LAK run on cubic Y2O3 [Ia-3, No. 206] finished: orientation-averaged shear modulus G = 66.0 GPa, E_iso = 172 GPa, polycrystalline Poisson's ratio ν = 0.303, single-crystal elastic constant C11 = 219 GPa, single-crystal elastic constant C12 = 108 GPa, single-crystal elastic constant C13 = 108 GPa; vs experiment: shear modulus 66.3 GPa (cubic), Young's modulus 173 GPa (polycrystal, 293 K), Poisson's ratio 0.3 (cubic, 293 to 1273 K), C11 223.6 GPa (single crystal, 295 K, Brillouin spectroscopy), C12 101 GPa (cubic, single crystal, 298 K)